{"compound": "L10 PdCd", "method": "r²SCAN", "cell volume per atom [Å^3/atom]": 17, "measured": "volume 16.64 Å³/atom (diffraction)"}
{"compound": "CoBe2", "space_group": "No. 139", "method": "GGA-PBE", "cell volume per atom [Å^3/atom]": 8}
{"compound": "PbZn2TiO6", "space_group": "No. 146", "method": "r²SCAN+rVV10", "cell volume per atom [Å^3/atom]": 11}
{"compound": "NeAs4XeO6", "space_group": "No. 8", "method": "vdW-DF3-opt2", "cell volume per atom [Å^3/atom]": 20}
{"compound": "BiMn2O6", "space_group": "No. 162", "method": "r²SCAN+U", "cell volume per atom [Å^3/atom]": 11}
{"compound": "Hf5Sn3H8", "space_group": "No. 123", "method": "r²SCAN", "cell volume per atom [Å^3/atom]": 13}
{"compound": "BaAuGa3", "space_group": "No. 107", "method": "r²SCAN", "cell volume per atom [Å^3/atom]": 23}
{"compound": "CsLiIr4B4", "space_group": "No. 123", "method": "GGA-PBE", "cell volume per atom [Å^3/atom]": 16}
{"compound": "NaSrLaF6", "space_group": "P3", "method": "r²SCAN", "cell volume per atom [Å^3/atom]": 14}
{"compound": "KAlGe", "space_group": "No. 129", "method": "r²SCAN", "cell volume per atom [Å^3/atom]": 25}
{"compound": "DyNiC2", "space_group": "No. 38", "method": "r²SCAN", "cell volume per atom [Å^3/atom]": 12, "measured": "volume 12.00 Å³/atom (diffraction)"}
{"compound": "ZrGeTe", "space_group": "No. 129", "method": "GGA-PBEsol", "cell volume per atom [Å^3/atom]": 21, "measured": "volume 21.42 Å³/atom (diffraction)"}
{"compound": "MgAu8", "space_group": "No. 189", "method": "r²SCAN", "cell volume per atom [Å^3/atom]": 17}
{"compound": "SrPt2", "space_group": "No. 227", "method": "r²SCAN", "cell volume per atom [Å^3/atom]": 20}
{"compound": "KCl3", "space_group": "No. 62", "method": "r²SCAN+rVV10", "cell volume per atom [Å^3/atom]": 26}
{"compound": "Rh3Ga2Ge5", "space_group": "I-43m", "method": "r²SCAN", "cell volume per atom [Å^3/atom]": 16}
{"compound": "vacancy-ordered double perovskite Rb2PtI6", "method": "r²SCAN+rVV10", "cell volume per atom [Å^3/atom]": 39, "measured": "volume 39.20 Å³/atom (diffraction)"}
{"compound": "Na2BeO2", "space_group": "P21/c", "method": "r²SCAN", "cell volume per atom [Å^3/atom]": 12, "measured": "Na2BeO2 (P21): volume 11.89 Å³/atom (diffraction)"}
{"compound": "NaReN2", "space_group": "No. 187", "method": "r²SCAN", "cell volume per atom [Å^3/atom]": 10}
{"compound": "Sr2Pt2Cd", "space_group": "No. 71", "method": "r²SCAN", "cell volume per atom [Å^3/atom]": 25, "measured": "volume 24.86 Å³/atom (293 K, diffraction)"}
{"compound": "NiInAsO6", "space_group": "No. 102", "method": "r²SCAN+rVV10", "cell volume per atom [Å^3/atom]": 10}
{"compound": "PdHfF6", "space_group": "No. 148", "method": "r²SCAN+rVV10", "cell volume per atom [Å^3/atom]": 14}
{"compound": "half-Heusler NdNiBi", "method": "r²SCAN", "cell volume per atom [Å^3/atom]": 24}
{"compound": "SmCo2B2", "space_group": "No. 15", "method": "r²SCAN", "cell volume per atom [Å^3/atom]": 12}